C16H20N4O4 (P-1): calculated and measured properties

Volume. Calculations give 9.02 Å³/atom with r²SCAN+rVV10. Experiment gives 9.54 Å³/atom (100 K, diffraction).